DFT results

Task: estimate the hybrid DFT (HSE06) result for hcp hafnium (P6₃/mmc, hexagonal) (ε_biax = +0.5% in the (101̄0) plane).
Answer: computed band gap 0.0 eV
Experiment gives unstrained Hf (P63/mmc) a band gap of 0 eV (a metal, no gap).

Task: estimate the hybrid DFT (HSE06) result for rhombohedral Y₂Sc₂AlN₅ (R3m, rhombohedral).
Answer: volume 12 Å³ per atom